r²SCAN+rVV10 gives K3VS4 (potassium tetrathiovanadate(V)) (space group No. 36) a volume of 27.3 Å³ per atom. Measurements on K3VS4 (Pnma) find a volume of 27.56 Å³/atom (diffraction). r²SCAN predicts that Ga3Sc (space group No. 194) has a volume of 17.1 Å³ per atom. Experimentally, Ga3Sc (Pm-3m) has a volume of 17.17 Å³/atom (diffraction). r²SCAN+rVV10 predicts that KS3Sb (space group No. 15) has a volume of 29.8 Å³ per atom. r²SCAN gives GeZr3 (space group No. 63) a volume of 21.3 Å³ per atom.